First-principles data

Q: What does DFT (PBEsol) give for the (001) surface of Ca2Ni in Cmcm (4.0 Å film)?
A: The surface energy is 0.73 J/m2.

Task: estimate the r2SCAN meta-GGA result for tetragonal Ba2SrMg(110) surface in #123 (film thickness 12.2 Å) (remark: doubtful).
Answer: density of states within about 0.2 eV of the Fermi level 1.275 states/eV per atom

Q: What does r2SCAN+SOC give for tetragonal Au2Ag2SnBi in #107?
A: The density of states within about 0.2 eV of the Fermi level is 0.336 states/eV per atom.

Q: What does DFT (PBEsol) give for tetragonal Ti6C2N(101) surface in #136 (film thickness 8.7 Å)?
A: The density of states within about 0.2 eV of the Fermi level is 0.752 states/eV per atom.

Q: What does SOGGA give for CaRh2Ge2 in P4/nmm (remark: doubtful: it includes the strain energy of another functional's geometry)?
A: The formation energy is -0.75 eV/atom.

Q: What does MACE-MPA-0 (machine-learned potential) give for monoclinic Na4Ag2ICl5 in #12?
A: The formation energy is -1.37 eV/atom.

Q: What does PBE0 give for monoclinic RbSbO2 in #15?
A: The theoretical widest gap near the Fermi level is 4.014 eV and the theoretical gap between filled and empty levels is 4.014 eV.

Q: What does SevenNet-0 (machine-learned potential) give for rhombohedral Ga3AlAs3Sb in #160?
A: The volume is 25.1 Å³/atom.

Task: estimate the DFT (PBEsol) result for rhombohedral MoPd4(10-11) surface in #166 (film thickness 9.5 Å).
Answer: surface energy 2.12 J/m2

Task: estimate the HSE06 hybrid DFT result for a neutral arsenic-on-zinc antisite defect (As_{Zn}) in tetragonal ZnAs2 in #98 (periodic cell with 24 atoms).
Answer: theoretical widest gap near the Fermi level 0.262 eV and theoretical gap between filled and empty levels 0.000 eV
When undoped ZnAs2 (monoclinic, P21/c) is measured, the band gap is 1.05 eV (exciton optical spectroscopy).

Task: estimate the MACE-MPA-0 (machine-learned potential) result for tetragonal YbRu2Ge2(100) surface in #139 (film thickness 8.4 Å).
Answer: surface energy 1.63 J/m2

Task: estimate the vdW-DF-cx result for a tungsten atom occupying a nickel lattice site (W_{Ni}) in cubic V3Ni in #223 (sublattice concentration 1/8).
Answer: density of states within about 0.4 eV of the Fermi level 1.223 states/eV per atom